A (010)-oriented surface of InSn in Cmme, orthorhombic (9.3 Å film) was studied in PBEsol (remark: doubtful: it includes the strain energy of another functional's geometry), where its surface energy equals 0.53 J/m².
The (010) surface of Rh2Sn in Pnma (8.4 Å film) was studied in revPBE (remark: doubtful: it includes the strain energy of another functional's geometry), where its surface energy equals 1.31 J/m².
NbSTe in R3m, rhombohedral was studied in PET-OMAD-S (machine-learned potential) (remark: doubtful: it includes the strain energy of another functional's geometry), where its energy of formation equals -0.75 eV per atom.
A (11-20)-oriented surface of Tl2CO in P3m1, trigonal (5.8 Å film) was studied in PBE, where its surface energy equals 0.63 J/m².
Within LDA, ordered InSe0.5S0.5 in R3m, rhombohedral is found to have a calculated smallest direct gap of 0.387 eV.
Within HSE06, a (100)-oriented surface of PbCdS2 in Pmn2_1, orthorhombic (7.7 Å film) is found to have a calculated band gap of 2.41 eV.
Within PBEsol, neutral Pb on the Ti site (Pb_Ti) in tetragonal lead titanate in P4mm, tetragonal (30-atom cell, from the pure elements) is found to have a defect formation energy of 7.72 eV.
A Bi-on-Ge substitution (Bi_Ge) in Mg2TiGeO6 in R3, rhombohedral (1 in 4) was studied in LDA, where its calculated widest gap near the Fermi level equals 1.271 eV and its calculated gap between filled and empty levels equals 0.102 eV.
Within MACE-MPA-0+D3(BJ) (machine-learned potential), ordered GaTe0.5Se0.25S0.25 in Cm, monoclinic is found to have an energy of formation of -0.46 eV per atom.
Ir2PtCoSi4 in Pm, monoclinic was studied in r2SCAN, where its density of states within about 0.4 eV of the Fermi level equals 0.257 states/eV per atom.
Within PBEsol, NaLaAg2Zn2 in Cm, monoclinic is found to have an energy of formation of -0.14 eV per atom.
A (11-20)-oriented surface of NaLaOSe in R3m, rhombohedral (12.0 Å film) was studied in r2SCAN (remark: doubtful: it includes the strain energy of another functional's geometry), where its surface energy equals 0.46 J/m².
Experiment gives bulk TiO2 (anatase, I41/amd) a band gap of 3.2 eV. Within HSE06, a (001)-oriented surface of baddeleyite-type titanium dioxide (7.4 Å film) is found to have a calculated band gap of 4.48 eV.
Neutral Cu on the Ag site (Cu_Ag) in AgCuO in Cmme, orthorhombic (24-atom cell, from the pure elements) was studied in TPSS (remark: doubtful: it includes the strain energy of another functional's geometry), where its defect formation energy equals -0.27 eV.
BiSb3STe5 in Cm, monoclinic was studied in PET-OMat-S (machine-learned potential) (remark: doubtful: it includes the strain energy of another functional's geometry), where its energy of formation equals -0.08 eV per atom.
A (100)-oriented surface of TaMoGe2Si2 in C2/m, monoclinic (16.3 Å film) was studied in PBEsol, where its density of states within about 0.2 eV of the Fermi level equals 0.483 states/eV per atom.
A S-on-As substitution (S_As) in ordered InP0.5As0.5 in P-4m2, tetragonal (1 in 8) was studied in SevenNet-0 (machine-learned potential), where its substitution energy equals -0.52 eV.
Within PBE, a Ta-on-Ti substitution (Ta_Ti) (site 1 of 4) in ordered TiSi0.5Ge0.5 in P2_1/m, monoclinic (1 in 16) is found to have a density of states within about 0.4 eV of the Fermi level of 0.451 states/eV per atom.
Experimentally, V (Im-3m) has a volume of 13.72 Å³/atom (diffraction). vanadium in Im-3m, cubic was studied in BLYP, where its volume equals 13.8 Å³ per atom.
A N-on-O substitution (N_O) in CdFeO2 in R-3m, rhombohedral (25% N) was studied in PBE, where its density of states within about 0.4 eV of the Fermi level equals 0.717 states/eV per atom, its spin polarisation near the Fermi level equals -64.31 %, its net spin moment of the cell equals 7.743 μB and its largest spin moment on one atom equals 3.692 μB.
Within rSCAN, a (010)-oriented surface of Hg2ZnTe3 in Imm2, orthorhombic (13.8 Å film) is found to have a calculated smallest direct gap of 0.891 eV.
Within LDA, HfTi2Fe in P4/mmm is found to have a bulk modulus of 151 GPa.
PdNiGe2 in Pmc2_1, orthorhombic was studied in r2SCAN, where its lattice constant a equals 3.503 Å, its lattice constant b equals 6.072 Å, its lattice constant c equals 5.532 Å, its density equals 8.759 g/cm³, its mean distance to the nearest neighbour equals 2.396 Å and its shortest distance between two atoms equals 2.370 Å.
Within PBE, a thin (311)-oriented layer of aluminum (about 11 Å thick) is found to have a density of states within about 0.2 eV of the Fermi level of 0.425 states/eV per atom.